First-principles data

Formula & Space group & Case & Theory & Remark & Result & observed \\
\hline
HfWMo2N4 & C2/m & - & SevenNet-l3i5 (machine-learned potential) & - & incompressibility 247 GPa & - \\
GeSi$_{5}$N$_{8}$ & Pm, #6 & uniaxial strain ∥ [100]: -1% & GFN1-xTB (tight binding) & - & mean atomic volume 11.5 Å^3/atom & - \\
MnFeNi$_{6}$ & P4/mmm, #123 & at 2.5 gigapascals & MEAM (force field) & - & mean atomic volume 11.1 Å^3/atom & - \\
rutile VO2 & P42/mnm & +2.4% biaxial strain in the (001) plane & DFT (PBEsol) & - & out-of-plane strain normal to (001) -1.691 % & - \\
WMo2S6 & Cm & - & vdW-DF2 & - & reciprocal of the direction-averaged inverse hole effective mass 0.755 m_0 & - \\
Ti$_{3}$NiSi$_{4}$ & Pmc2$_{1}$, #26 & - & DFT-LDA & - & density of states within about 0.4 eV of the Fermi energy 0.561 states/eV per atom & - \\
B1 strontium monotelluride & - & +0.8% biaxial strain parallel to (001) & r2SCAN meta-GGA & - & mean atomic volume 38.3 Å^3/atom & - \\
HfTiS$_{4}$ & P$\bar{4}$m2, #115 & - & r2SCAN meta-GGA & - & conduction-band effective mass 0.21 m_0 & - \\
Al$_{2}$AsSb & R3m, #160 & - & DFT-LDA & - & reciprocal of the direction-averaged inverse hole effective mass 0.196 m_0; isotropic shear modulus μ (Hill approximation) 34.03 GPa; Hill-averaged Young's modulus 86.59 GPa; stiffness matrix element C11 114.0 GPa; stiffness matrix element C12 39.70 GPa & - \\
TaW$_{2}$ & Fmmm, #69 & (001) biaxial strain, ε$_{∥}$ = +1.5%, ε$_{⊥}$ = 0 & EAM (force field) & - & E$_{strained}$ − E$_{unstrained}$ 13.63 meV per atom; ⟨σ$_{∥}$⟩ (tension positive) 8.511 GPa & - \\
cadmium metatitanate & R3c, #161 & - & GW (G₀W₀@PBE) & - & computed direct gap E$_{g}$,dir 3.721 eV & CdTiO3 (Pnma): band gap 2.8 eV (powder, diffuse reflectance) \\
TiNiGe & Pnma, #62 & at 9 gigapascals & DFT (PBE) & - & mean atomic volume 13.4 Å^3/atom & - \\
24R-carborundum & - & -1% biaxial strain parallel to (0001) & DFT (PBEsol) & - & lattice parameter along the a axis 3.050 Å; lattice parameter c 60.58 Å; ρ$_{calc}$ 3.274 g/cm³; ⟨d$_{NN}$⟩ 1.873 Å; minimum distance from C to its nearest neighbors 1.872 Å; maximum distance from C to its first-shell neighbors 1.891 Å & unstrained SiC (27R, R3m): a = 3.08, c = 68 Å; unstrained SiC (phase not stated): density 3200 kg/m³, or 3.2 g/cm³ (filament) \\
SrPbTi$_{2}$O$_{6}$ & Pmm2, #25 & at 16 gigapascals & optB88-vdW & doubtful & reciprocal of the direction-averaged inverse hole effective mass 0.838 m_0 & - \\
Ca4PBiO & I4mm & - & DFT (PBE) & - & ρ$_{calc}$ 3.986 g/cm³; ⟨d$_{NN}$⟩ 2.599 Å; lattice parameter along the a axis 4.608 Å; lattice parameter c 16.33 Å; average nearest-neighbor distance at the 9-coordinate P site 3.148 Å & - \\
HfZr$_{2}$Nb$_{2}$N$_{5}$ & Cm, #8 & under uniaxial strain of +3% in the [010] direction, other dimensions fixed & DFT (PBEsol) & - & density of states within about 0.2 eV of the Fermi energy 0.324 states/eV per atom; stress along the uniaxial loading direction (positive for tension) 13.69 GPa & - \\
Cs$_{2}$Mn$_{4}$O$_{9}$ & I$\bar{4}$2d, #122 & - & PBE+U & - & magnetic moment 0.80 μB per atom & - \\
ZnCdSeTe & Pmm2, #25 & under uniaxial strain of +2% in the [010] direction, other dimensions fixed & PBE+D3(BJ) & - & conduction-band effective mass 0.07 m_0 & - \\
ScGaN$_{2}$ & P3m1, #156 & lattice fixed to that of InGaN$_{2}$ & r²SCAN+rVV10 & - & computed E$_{g}$ 2.45 eV & - \\
CuMnO2 & C2/m & +5.4% shear strain between [001] and [010] & DFT (PBEsol) & not the ground state & magnetic moment 1.00 μB per atom & - \\
TaWCN & P3m1 & - & SCAN & - & density of states within about 0.2 eV of the Fermi energy 0.286 states/eV per atom; Fermi-surface average of v$_{F}$ 3.046 10⁵ m/s & - \\
Co$_{3}$NiB$_{2}$ & Fmm2, #42 & uniaxial strain ∥ [010]: -0.75% & PET-OMat-S (machine-learned potential) & - & mean atomic volume 8.6 Å^3/atom & - \\
2H-copper indium oxide & P6$_{3}$/mmc, #194 & - & SevenNet-l3i5 (machine-learned potential) & - & formation energy from the elements -1.15 eV atom⁻¹ & - \\
ScPt$_{3}$ & Pm$\bar{3}$m, #221 & lattice fixed to that of YPt$_{3}$ & DFT (PBEsol) & without LO-TO splitting & maximum zone-center phonon frequency (no LO-TO splitting) 188 1/cm & - \\